According to DFT (PBE), IrCu5 [R-3m] has a volume of 13.6 Å3/atom.
At the PBE+D3(BJ) level, rhombohedral bismuth triselenide [R-3m] shows a volume of 28.2 Å3/atom. Measurements on it find a volume of 28.38 Å³/atom (diffraction).
According to MS2, TiV [P-6m2] has a volume of 15.3 Å3/atom.
At the PET-OMat-S (machine-learned potential) level, MnFe6Co [P4/mmm] shows a volume of 11.3 Å3/atom.
According to DFT (PBEsol), LaBiTi2O6 [P4/mmm] (at 8 GPa) has a volume of 11.6 Å3/atom.
According to DFT (PBE), 3C-silicon carbide [F-43m] has a volume of 10.5 Å3/atom. In the lab, it shows a volume of 10.35 Å³/atom (diffraction).
At the DFT (PBEsol) level, NbGe3O8 [R-3m] (at 2.5 GPa) shows a volume of 9.4 Å3/atom.
According to CHGNet 0.3.0 (machine-learned potential), Ni3In2Bi2 [C2/m] (+4.5% biaxial strain in the (100) plane) has a volume of 20.2 Å3/atom.
At the optB88-vdW level, Ge4S2SeTe [Pm] shows a volume of 25.4 Å3/atom.
According to DFT (PBEsol), aluminum antimonide [Cmcm] has a volume of 22.5 Å3/atom. Experiment gives AlSb (F-43m) a volume of 28.86 Å³/atom (diffraction).
At the MACE-MPA-0 (machine-learned potential) level, thiospinel CuTi2S4 [Fd-3m] (+1% biaxial strain in the (001) plane) shows a volume of 18.2 Å3/atom. In experiments on unstrained CuTi2S4 (Fd-3m), the volume is 17.89 Å³/atom (293 K, diffraction).
According to rVV10, HfTiIr2Si4 [Pm] (-3% uniaxial strain along [010]) has a volume of 15.0 Å3/atom.